Within r²SCAN, gadolinium hafnate (Gd2Hf2O7) (space group Fd-3m) is found to have a formation energy of -3.8 eV/atom.
Within r²SCAN, SrB3C3 (space group Pm-3n) is found to have a formation energy of 0.0 eV/atom.
TaLaCa2O6 (space group P2_1) (temperature: 300) was studied in Boltzmann equation in PET-MAD, on a structure that the potential relaxed and DFT didn't, where its share of the heat-carrying phonons' scattering that is by four-phonon collisions at 300 K by the Boltzmann equation in a learned potential equals 13.9 %, its free path beyond which half of the heat is carried at 300 K by the Boltzmann equation in a learned potential equals 14.5 nm, its lattice thermal conductivity along a at 300 K by the Boltzmann equation in a learned potential equals 1.87 W/(m K), its lattice thermal conductivity along b at 300 K by the Boltzmann equation in a learned potential equals 1.57 W/(m K) and its lattice thermal conductivity along c at 300 K by the Boltzmann equation in a learned potential equals 1.70 W/(m K).
Within GGA-PBEsol, TiTa4N6 (space group P6322) is found to have a calculated band gap of 0.0 eV.
Within r2SCAN+rVV10, the Sn4GeSe5(100) surface (space group Pnma) is found to have an ionization energy of 4.8 eV.
Within r²SCAN, SrPd2Al2 (space group I4/mmm) is found to have a volume of 21 Å³/atom.
Within r2SCAN, for the best-conducting or the mean polarisation, MoZr4 (space group C2/m) is found to have an energy of the lowest plasmon for the best-conducting or the mean polarisation of 11.19 eV.
Within r²SCAN, LiAlO2 (space group P-4m2) (temperature: 300, grain: 20) is found to have a lattice thermal conductivity along c at 300 K by the Boltzmann equation in r2SCAN of 31.36 W/(m K). As measured, LiAlO2 (P41212) has a thermal conductivity of 13.5 W/(m K) (300 K, experimental value quoted from Ortiz et al.).
Within r²SCAN, Zn15Mg2Y2 (space group R-3m) is found to have a density of 6.58 g/cm³, an energy above competing phases of 12 meV/atom, a cohesive energy of 2.04 eV/atom and a states at Fermi level of 0.23 per eV per atom.
indium monosulfide (InS) (space group Pbca) was studied in r²SCAN, where its volume equals 26 Å³/atom. When InS (Pnnm) is measured, the volume is 23.29 Å³/atom (diffraction).
Within DD-r2SCANH with spin-orbit coupling, alpha-tantalum oxyphosphate is found to have a calculated band gap of 6.7 eV.
Within r2SCAN+rVV10, Bi2AlCs2 (space group Pnma) is found to have a shear modulus of 8 GPa and a Young's modulus of 21 GPa.
NaSiB6 (space group Imma) was studied in HSE, where its calculated least direct gap equals 3.05 eV.
Within r2SCAN+U, BaNi7Al4Ti2O18 (space group P-1) is found to have a net magnetic moment of 0.0 μB/atom.
Rh2B (space group Pnnm) was studied in r²SCAN, where its volume equals 12 Å³/atom.
the AlZnSc2(110) surface (space group Fm-3m) was studied in r2SCAN+rVV10, where its surface energy equals 1.6 J/m2.